Crystal & Symmetry & Theory & Result & measured \\
\hline
triclinic CuO4W & - & r²SCAN & site-resolved spin magnetic moment of Cu 0.68 Bohr magnetons & ordered moment 0.67 μB (for Cu) \\
inverse spinel CuFe2O4 & Imma & B3LYP & site-resolved spin magnetic moment of Cu 0.69 Bohr magnetons; site-resolved spin magnetic moment of Fe 3.92 Bohr magnetons & - \\
paramelaconite (Cu4O3) & - & vdW-DF3-opt2 & site-resolved spin magnetic moment of Cu 0.39 Bohr magnetons & ordered moment 0.46 μB (for Cu, on Cu²⁺, the only magnetic site, by neutron diffraction, on a natural single crystal) \\
Tl-2212 (Ba2CaCu2O8Tl2) & - & BLYP & site-resolved spin magnetic moment of Cu 0.00 Bohr magnetons & - \\